Calculated properties

We ran PBEsol on KLuHf2O6 (Pmm2) and found that its E_form is -3.31 eV atom⁻¹.
We ran PBEsol on tetragonal AlYN2 (No. 123) and found that its directional harmonic mean hole mass ⟨1/mh*⟩⁻¹ is 0.222 m₀, its Hill-averaged shear modulus GH is 139.5 GPa, its Hill-averaged Young's modulus is 335.0 GPa, its single-crystal elastic constant C11 is 376.4 GPa and its single-crystal elastic constant C12 is 76.67 GPa.
When tetragonal TiHfO4 (No. 115) is calculated with vdW-DF (remark: doubtful), the average electron effective mass is 1.04 m₀.
We ran PBE+D3(BJ) on orthorhombic SnO (No. 31) and found that its computed direct band gap is 1.901 eV. When SnO (P4/nmm) is measured, the smallest direct gap is 2.27 eV.
When orthorhombic Si3Ge2C3 (No. 35) ((001)-plane biaxial strain: +1.5%, cell clamped out of plane) is calculated with HSE06, the computed band-gap energy is 0.44 eV.
When rhombohedral SnBaO2 (No. 160) is calculated with PBE, the E_form is -1.79 eV atom⁻¹.
We ran optB88-vdW on zinc-blende FeN (F-43m) (+1.6% uniaxial strain along [110]) and found that its mean density of states in a window of roughly ±0.2 eV centred on EF is 0.627 states/eV per atom, its mean magnitude of the group velocity on the Fermi surface is 3.719 10⁵ m/s, its strain energy Es is 1.811 meV atom⁻¹ and its σ_uniaxial (tensile > 0) is 3.739 GPa.
When tetragonal Ir2NbTa (No. 123) ((001)-plane biaxial strain: +1.6%, cell clamped out of plane) is calculated with PBEsol, the mean density of states in a window of roughly ±0.2 eV centred on EF is 0.804 states/eV per atom, the strain energy Es is 14.78 meV atom⁻¹ and the mean in-plane normal stress in the tension-positive convention is 9.542 GPa.
When trigonal GaB2AsSb2 (No. 156) is calculated with PBE, the crystallographic density Dx is 5.616 g/cm³, the average nearest-neighbour interatomic distance is 2.266 Å, the lattice constant a is 3.806 Å, the length of lattice vector c is 9.658 Å and the avg. NN distance at the B site (4 neighbors) is 2.272 Å.
We ran PBEsol on monoclinic Ta3SbO10 (No. 6) (+1.6% uniaxial strain parallel to [100]) and found that its lattice constant a is 5.369 Å, its cell parameter along the b axis is 3.546 Å, its length of lattice vector c is 12.38 Å, its crystallographic density Dx is 5.810 g/cm³, its average nearest-neighbour interatomic distance is 1.880 Å and its min. O–1NN distance is 1.823 Å.
We ran PBE+D3(BJ) on triclinic As5P3O12 (No. 1) and found that its crystallographic density Dx is 3.653 g/cm³, its average nearest-neighbour interatomic distance is 1.712 Å, its lattice constant a is 4.527 Å, its cell parameter along the b axis is 5.197 Å and its length of lattice vector c is 12.79 Å.
When tetragonal TiSrO3 (No. 99) (at 20 gigapascals) is calculated with rigid-ion Morse (force field), the V/N is 11.0 Å³ per atom. Experimentally, TiSrO3 (Pm-3m) at ambient pressure has a volume of 11.85 Å³/atom (diffraction).